compound  space group  case  theory  net magnetization [μB/atom]  measured
monoclinic Ni3NCl2I  #6  -  TASK  0.35  -
fct FePt  -  [100] axis strained uniaxially by +1%  r2SCAN+rVV10  1.78  unstrained FePt (P4/mmm): net moment 1.7 μB/atom